We ran DFT-PBEsol on Fe2Ni3Pt3 (P4mm, No. 99) and found that its lattice constant a is 3.745 Å, its lattice constant c is 7.169 Å, its crystal density is 14.41 g/cm³, its ⟨dNN⟩ is 2.519 Å, its minimum distance from Ni to its nearest neighbors is 2.453 Å and its maximum first-shell bond length around nickel is 2.649 Å. When Pt4Se4Te6Ti (P3m1, No. 156) (under biaxial strain of +1.2% in the (0001) plane) is calculated with rev-vdW-DF2, the lattice constant a is 3.956 Å, the lattice constant c is 26.46 Å, the crystal density is 8.842 g/cm³, the ⟨dNN⟩ is 2.667 Å, the minimum distance from Te to its nearest neighbors is 2.661 Å and the maximum first-shell bond length around tellurium is 2.809 Å. When ordered MgGe0.5Si0.5O3 (R3, No. 146) (under biaxial strain of +1% in the (0001) plane) is calculated with DFT-PBEsol, the lattice constant a is 4.921 Å, the lattice constant c is 13.60 Å, the crystal density is 4.285 g/cm³, the ⟨dNN⟩ is 1.869 Å, the minimum distance from Si to its nearest neighbors is 1.793 Å and the maximum first-shell bond length around silicon is 1.858 Å. We ran DFT-PBE on As2GeKNa (Ima2, No. 46) (under biaxial strain of -0.5% in the (001) plane) and found that its lattice constant a is 6.617 Å, its unit cell dimension b is 6.766 Å, its lattice constant c is 12.99 Å, its crystal density is 3.250 g/cm³, its ⟨dNN⟩ is 2.790 Å and its minimum distance from As to its nearest neighbors is 2.482 Å. We ran DFT-PBE on AlCo (C2/m, No. 12) (under biaxial strain of -1% in the (010) plane) and found that its lattice constant a is 8.390 Å, its unit cell dimension b is 3.890 Å, its lattice constant c is 4.906 Å, its crystal density is 5.946 g/cm³, its ⟨dNN⟩ is 2.428 Å and its minimum distance from Co to its nearest neighbors is 2.412 Å. Experimentally, unstrained AlCo (Pm-3m) has a density of 6.04 g/cm³ (given as specific gravity). When Bi2I2NbSb (P-6m2, No. 187) is calculated with PBE+D3(BJ), the lattice constant a is 3.616 Å, the lattice constant c is 15.05 Å, the crystal density is 8.638 g/cm³ and the ⟨dNN⟩ is 3.070 Å. We ran DFT-PBE on B4CoFeNi2 (Pm, No. 6) (uniaxially strained by -2.4% along [100]) and found that its lattice constant a is 3.832 Å, its unit cell dimension b is 3.017 Å, its lattice constant c is 5.439 Å, its crystal density is 7.275 g/cm³, its ⟨dNN⟩ is 1.937 Å and its minimum distance from B to its nearest neighbors is 1.787 Å. When C4NbTa2W (R3m, No. 160) is calculated with DFT-PBEsol, the lattice constant a is 3.125 Å, the lattice constant c is 30.61 Å, the crystal density is 13.21 g/cm³, the ⟨dNN⟩ is 2.200 Å, the minimum distance from C to its nearest neighbors is 2.179 Å and the maximum first-shell bond length around carbon is 2.235 Å. When ordered Si3.5Ge1.5C2 (Imm2, No. 44) is calculated with DFT-PBEsol, the lattice constant a is 3.187 Å, the unit cell dimension b is 25.10 Å, the lattice constant c is 4.825 Å, the crystal density is 3.981 g/cm³, the ⟨dNN⟩ is 2.009 Å and the minimum distance from C to its nearest neighbors is 1.901 Å. When ordered Hg0.25Zn0.75S (Pm, No. 6) (under an applied pressure of 3 GPa) is calculated with DFT-PBEsol, the lattice constant a is 6.299 Å, the unit cell dimension b is 3.800 Å, the lattice constant c is 6.647 Å, the crystal density is 5.479 g/cm³, the ⟨dNN⟩ is 2.314 Å and the minimum distance from Zn to its nearest neighbors is 2.266 Å. We ran DFT-PBEsol on CoS (P6_3/mmc, No. 194) (under an applied pressure of 2 GPa) and found that its lattice constant a is 3.299 Å, its lattice constant c is 5.025 Å, its crystal density is 6.381 g/cm³, its ⟨dNN⟩ is 2.282 Å and its ⟨d⟩ from the S site to its 6 NNs is 2.282 Å. Experiment gives CoS (NiAs type, P63/mmc) at ambient pressure a = 3.37, c = 5.18 Å (composition may deviate from nominal). Experiment gives CoS (P63/mmc) at ambient pressure a density of 5.95 g/cm³. We ran DFT (LDA) on Ca4OP2 (I4/mmm, No. 139) and found that its lattice constant a is 4.410 Å, its lattice constant c is 14.73 Å, its crystal density is 2.763 g/cm³, its ⟨dNN⟩ is 2.476 Å, its minimum distance from O to its nearest neighbors is 2.205 Å and its maximum first-shell bond length around oxygen is 2.205 Å. Experiment gives Ca4OP2 (I4/mmm) a = 4.497 Å.